Calculations on MoPtSe3Te (P3m1) with DFT (LDA) (remark: doubtful: it includes the strain energy of another functional's geometry) yield a formation energy of -0.2 eV atom⁻¹.
With DFT-PBE, we obtain for Ba2LaO6Ta (R-3) a unit-cell parameter a of 6.195 Å, a c lattice constant of 14.92 Å, a mass density of 6.936 g/cm^3, an average distance from each atom to its closest neighbor of 2.201 Å, a shortest O–neighbor distance in the first coordination shell of 2.020 Å and a largest O–ligand distance in the first coordination shell of 2.020 Å.
With DFT-PBEsol, we obtain for HfN2Ti (P4/mmm) an electronic density of states near the Fermi level (within about 0.4 eV) of 0.377 states/eV per atom.
In experiments on O2Ti (rutile, P42/mnm), the highest zone-centre phonon is 826 cm⁻¹ (B2g, highest Raman-active mode). Calculations on alpha-PbO2-type O2Ti with DFT-PBE (remark: without LO-TO splitting) yield a highest optical phonon frequency at Γ of 784 cm-1.
With HSE06@PBE, we obtain for RbOH (Cmcm) a calculated band gap of 4.9 eV.
Measurements on O4TaY (M' monoclinic, P2/c) find a formation enthalpy of -2067 kJ/mol (powder, 298 K, oxide melt solution calorimetry with literature oxide enthalpies). Calculations on O4TaY (I41md) with SevenNet-0 (machine-learned potential) yield a formation energy of -3.2 eV atom⁻¹.
Calculations on Ge3O8Sn (C2/m) (uniaxial strain ε = +1% along [001]) with PET-OMat-S+D3(BJ) (machine-learned potential) yield a mean atomic volume of 10 Å3/atom.
In the lab, unstrained BaO2 (I4/mmm) shows a static permittivity of 10.7 (298 K, at 2 MHz). With DFT-PBE, we obtain for tetragonal BaO2 (I4/mmm) (+2% biaxial strain in the (110) plane) a low-frequency dielectric constant of 23.
With r2SCAN+rVV10, we obtain for Al2Ge2O5 (P-3m1) (at the lattice parameters of Ge2Ga2O5) an effective mass of electrons of 0.66 m_e.
In experiments on unstrained GeHg2Se4 (low-temperature tetragonal, I-4), a = 5.674, c = 11.249 Å (150 K). In experiments on unstrained GeHg2Se4 (tetragonal, low-temperature modification, I-4), the density is 7.09 g/cm³ (direct experimental density, not X-ray). Calculations on GeHg2Se4 (I-4) (under biaxial strain of +1.5% in the (100) plane) with DFT (r2SCAN) yield a c lattice constant of 11.66 Å, a mass density of 6.787 g/cm^3, an average distance from each atom to its closest neighbor of 2.474 Å, a shortest Ge–neighbor distance in the first coordination shell of 2.383 Å, a largest Ge–ligand distance in the first coordination shell of 2.385 Å and a strain component in the direction normal to (100) of -1.668 %.
With GFN1-xTB (tight binding), we obtain for In5N6Sc (R3) a lowest q = 0 optical phonon frequency ν_opt (minus sign if imaginary) of 54.18 cm-1.
With r2SCAN+rVV10, we obtain for B4In3N7 (Cm) (P = 2 GPa) an effective mass of electrons of 0.48 m_e.
With DFT (LDA), we obtain for As5In6Sb (P3m1) (under biaxial strain of -3% in the (11-20) plane) a mean atomic volume of 28 Å3/atom.
Calculations on AsNb8P7 (C2) with PET-MAD-S 1.6 (machine-learned potential) yield a B_0 of 168 GPa.
Calculations on Ge2N4Si (Cc) (uniaxial strain ∥ [010]: -3%, transverse dimensions constant) with DFT (r2SCAN) yield an average distance from each atom to its closest neighbor of 1.763 Å, a shortest N–neighbor distance in the first coordination shell of 1.718 Å and a largest N–ligand distance in the first coordination shell of 1.861 Å.
Calculations on Au3Co3Sn2 (R3m) (P = 6 GPa) with DFT (LDA) yield a ΔV/V of -4.135 %.
Measurements on Se (P3221) find a hole mass of 1.4 m_e (trigonal, density-of-states). With r2SCAN+rVV10, we obtain for trigonal Se (P3221) a directionally averaged hole effective mass (harmonic mean) of 0.376 m_e.
With rev-vdW-DF2, we obtain for C3Ge3Sn2 (P3m1) (uniaxial strain ε = +2.4% along [0001]) a mean ε_trans of -0.047 %.
In experiments on unstrained B6Ca (Pm-3m), the volume is 10.17 Å³/atom (diffraction). With PET-OMat-S+D3(BJ) (machine-learned potential), we obtain for B6Ca (Pm-3m) (under biaxial strain of +2.4% in the (110) plane) a mean atomic volume of 10 Å3/atom.
Calculations on GeN2Sn (Ima2) (under biaxial strain of -3% in the (010) plane) with PBE0@PBE yield a calculated band gap of 1.7 eV.
With PET-OMat-S (machine-learned potential), we obtain for In2GaAlP2As2 (P1) an E_rel (reference: Pm ordering, 62% unlike pairs) of 1.251 meV/atom.
With DFT-PBEsol, we obtain for NiPdSi4 (R-3m) a formation energy of -0.3 eV atom⁻¹.
Calculations on MoO9W2 (Cmmm) (uniaxial strain ε = +1.5% along [001]) with DFT-PBEsol (remark: doubtful: the gap is so narrow that the bands may be inverted) yield an effective mass of electrons of 0.22 m_e.
Calculations on S4TiZr (I-4m2) with DFT-PBEsol yield a mean atomic volume of 21 Å3/atom.
Calculations on InNaTe2 (I4/mcm) (P = 2 GPa) with HSE06@PBE yield a calculated band gap of 1.2 eV.
Calculations on CoGeSi (F-43m) with MS2 yield an electronic density of states near the Fermi level (within about 0.2 eV) of 0.392 states/eV per atom and an average band velocity magnitude at E_F of 7.015 10⁵ m/s.
Calculations on GeInO7SiY (P1) (ε_biax = +2% in the (001) plane, all other strains zero) with HSE06@PBE yield a calculated band gap of 4.5 eV.
With DFT-PBE, we obtain for LaNaO6Ti2 (P4/mmm) (sheared by +5.4% between the [100] and [001] axes) a calculated band gap of 1.9 eV.
Calculations on Mg2O3Zn (Immm) with SevenNet-l3i5 (machine-learned potential) yield a formation energy of -2.2 eV atom⁻¹.
Calculations on CHg2Mn6N (P4/mmm) with DFT-PBE yield a formation energy of 0.0 eV atom⁻¹.
Calculations on Li2ZrTeO6 (R3) (+1.6% biaxial strain in the (0001) plane) with LDA+SOC yield a strain energy of 3.627 meV/atom and an average in-plane normal stress (+ tensile, − compressive) of 3.448 GPa.
With HSEsol, we obtain for GeO4Ti (P-4m2) (at the lattice parameters of HfGeO4) a calculated band gap of 2.5 eV.